{"formula": "Ti", "sg": "Fm-3m", "xc": "PBE", "V/N [Å³ per atom]": 17.3, "experiment": "Ti (P63/mmc): volume 17.66 Å³/atom (diffraction)"}
{"formula": "TiW2NbS8", "sg": "P3m1", "case": "-2% biaxial strain in the (0001) plane", "xc": "PBE+D3(BJ)", "V/N [Å³ per atom]": 17.3}
{"formula": "InGa5As5Sb", "sg": "P3m1", "case": "+2.4% biaxial strain in the (0001) plane", "xc": "r2SCAN", "V/N [Å³ per atom]": 25.7}
{"formula": "Cd2Sb2O7 (cadmium pyroantimonate)", "sg": "Fd-3m", "case": "-2% biaxial strain in the (001) plane", "xc": "PBE", "V/N [Å³ per atom]": 12.6}
{"formula": "SnSiGe2", "sg": "P3m1", "case": "-0.8% biaxial strain in the (0001) plane", "xc": "LDA", "V/N [Å³ per atom]": 24.2}
{"formula": "GeTaCSn", "sg": "P3m1", "xc": "MACE-MPA-0 (machine-learned potential)", "V/N [Å³ per atom]": 18.6}
{"formula": "TaNbP2", "sg": "Pc", "case": "-1.5% biaxial strain in the (001) plane", "xc": "PBEsol", "V/N [Å³ per atom]": 15.3}
{"formula": "wurtzite indium(III) antimonide", "xc": "PBEsol", "V/N [Å³ per atom]": 34.6, "experiment": "InSb (F-43m): volume 33.85 Å³/atom (diffraction)"}